crystal & space group & case & method & result & experiment \\
\hline
InI & Cmcm & at p = 6 GPa & SevenNet-0 (machine-learned potential) & average volume per atom 30.5 Å³/atom & InI (Cmcm) at ambient pressure: volume 37.20 Å³/atom (diffraction) \\
SrAlGeH & P3m1 & - & r2SCAN & E$_{form}$ -0.61 eV atom⁻¹ & - \\
Co$_2$Fe$_2$N & P4/mmm & at p = 10 GPa & WC & magnetization M 1.48 μB/atom & - \\
Zn$_2$Hg$_2$S$_3$Se & Pm & - & HSE06 & calculated electronic band gap 0.98 eV & - \\
type-VIII clathrate Si & - & - & HSE06@PBE & calculated electronic band gap 1.87 eV & Si (Fd-3m): band gap 1.11 eV (300 K) \\
T′-Nd2CuO4 & I4/mmm & biaxial ε∥ = -3%, (001) plane & PBE & magnetization M 0.81 μB/atom & - \\
ZrS$_2$ & - & freestanding sheet & HSE06@PBE & calculated lowest direct bandgap 2.861 eV & - \\
Sn$_3$Ge$_3$P$_5$N$_3$ & P$\bar{6}$ & - & r2SCAN & D(E) averaged from about 0.4 eV below to about 0.4 eV above E$_F$ 0.171 states/eV per atom & - \\